{"formula": "BaCaAs12", "sg": "Pm", "xc": "DFT-r2SCAN", "calculated density [g/cc]": 5.156, "average nearest-neighbor distance ⟨dNN⟩ [Å]": 2.583, "lattice constant a [Å]": 6.738, "lattice parameter b [Å]": 4.927, "unit-cell parameter c [Å]": 10.94, "β (conventional cell) [deg]": 107.3}
{"formula": "rhombohedral Bi2Au3La3SbH3", "sg": "#146", "xc": "DFT (LDA)", "remark": "doubtful: the gap is so narrow that the bands may be inverted", "mh* (harmonic average over directions) [m₀]": 0.119}
{"formula": "hexagonal aluminum antimonide (AlSb)", "sg": "#194", "xc": "LAK", "average DOS within approximately ±0.2 eV of the Fermi level [states/eV per atom]": 0.328, "Fermi velocity averaged over the Fermi surface [10⁵ m/s]": 8.762}
{"formula": "In3AlP4", "sg": "R3m", "xc": "DFT-PBEsol", "calculated electronic band gap [eV]": 1.0, "observed": "In3AlP4 (alloy, P63mc): band gap = 2.05 eV (nanostructure, 300 K, cathodoluminescence)"}